Computed values

compound & symmetry & system & theory & remark & result & experiment \\
\hline
HfSi₄C₄Sn & Cm & (001) in-plane biaxial strain of -3% & PBEsol & - & volume 13.1 Å³ per atom & - \\
SnGeSe₂ & Pm & +0.75% strain applied along the [010] axis & rev-vdW-DF2 & - & volume 25.6 Å³ per atom & - \\
V₃C & Pnma & - & PBEsol & without LO-TO splitting & highest zone-center phonon frequency 643 cm⁻¹ & - \\
W2RuPd2Si4 & P3m1 & - & r²SCAN+rVV10 & - & formation energy 0.04 eV per atom & - \\
Cu₂SrCaMg₂Si₂N₆ & C2 & - & r2SCAN & - & mean electron effective mass 0.44 electron masses & - \\
CsKZn₂P₂ & P3̄m1 & - & LDA & - & calculated smallest direct gap 0.689 eV & - \\
AgH₄WNTe₄ & I4̄ & - & TPSSh & - & calculated band gap 1.09 eV & - \\
nickel diselenide & C2/m & (001) in-plane biaxial strain of +3.6% & r2SCAN & - & volume 18.6 Å³ per atom & unstrained NiSe2 (Pa-3): volume 17.67 Å³/atom (diffraction) \\
Mn₂SeTe & Pmmn & - & SevenNet-l3i5 (machine-learned potential) & not the ground state; without LO-TO splitting & highest zone-center phonon frequency 181 cm⁻¹ & - \\
Pd3Pt3Ge8 & P2/m & P2/m order with 100% unlike pairs & r2SCAN & - & formation energy -0.32 eV per atom & - \\
CrPt2Cd & P4/mmm & - & PBEsol & - & density of states within about 0.4 eV of the Fermi level 0.701 states/eV per atom; largest spin moment on one atom 2.069 μB & - \\
Sc₃Hf₂TaIr₆ & Cmmm & - & PBEsol & - & elastic Debye temperature 296.7 K & - \\
Ag₃BiO₄ & Amm2 & - & PBEsol & - & density of states within about 0.4 eV of the Fermi level 0.551 states/eV per atom; energy relative to the I-42m order -15.22 meV/atom & - \\
Mn₃Co₄Pd & P4̄m2 & - & PBEsol & doubtful & largest spin moment on one atom 2.923 μB & - \\
SrMoAsO₂ & P4/mmm & - & PET-OMAD-S (machine-learned potential) & - & bulk modulus 140 GPa & - \\
LiBi2NbO6 & P21/c & - & r2SCAN & - & mean electron effective mass 0.73 electron masses & - \\